First-principles data

r²SCAN run on monoclinic ordered Al0.5Ga0.5As(010) slab (No. 8), 6.0 Å film finished: electron affinity = 4.5 eV
GGA-PBE run on monoclinic Sc5AlN6(100) slab (No. 12), 6.6 Å film finished: electron affinity = 2.8 eV
GGA-PBEsol run on delafossite AgAlO2 (R-3m), (11-20) surface, 8.6 Å film finished: electron affinity = 3.7 eV
LAK run on ordered Bi2S1.5Te1.5, two-dimensional structure finished: electron affinity = 4.8 eV
r²SCAN run on Bi3SbS3Te3, two-dimensional structure (remark: doubtful) finished: electron affinity = 4.9 eV
GGA-PBEsol run on wurtzite zinc oxide(10-10) slab (No. 186), 8.4 Å film finished: electron affinity = 4.8 eV; vs experiment: electron affinity 4.6 eV ((10-10) face)
MS2 run on quartz-type germanium dioxide(0001) slab, 9.6 Å film finished: electron affinity = 4.6 eV
HSE06@PBE run on trigonal YAgSe2(11-20) slab (No. 156), 4.1 Å film finished: electron affinity = 3.1 eV
GGA-PBE run on PbS, (001) film, about 15 Å thick, with Sn for the outermost Pb finished: electron affinity = 3.9 eV
HSE06@PBE run on orthorhombic LiGaS2 (lithium thiogallate) (No. 31), (100) surface plane, 13.3 Å film finished: electron affinity = 3.4 eV
r2SCAN+rVV10 run on 2H-SnS2 (P-3m1), sheet, 2 layers finished: electron affinity = 5.2 eV; vs experiment: SnS2 (P-3m1): electron affinity 4.16 eV (single crystal, 300 K, slight surface contamination, possible band bending, XPS and IPES)
PBE+D3(BJ) run on rhombohedral ordered GaTe0.5Se0.5 (No. 160), two-dimensional structure, 3 layers (remark: doubtful) finished: electron affinity = 3.9 eV
GGA-PBE run on NaBiS2, (11-20) film, about 8 Å thick ({110} on the underlying cubic axes) finished: electron affinity = 2.9 eV
r²SCAN run on wurtzite gallium phosphide(10-10) slab (No. 186), 6.7 Å film finished: electron affinity = 3.8 eV; vs experiment: GaP (zincblende, F-43m): electron affinity 3.8 eV (298 K)
WC run on 4H-silicon carbide(10-10) slab, 10.7 Å film, hydrogen-capped finished: electron affinity = 2.5 eV
PW91 run on tetragonal HfO2 (hafnium oxide) (No. 137), (100) surface plane, 7.2 Å film finished: electron affinity = 2.1 eV; vs experiment: HfO2 (phase not stated): electron affinity 2.7 eV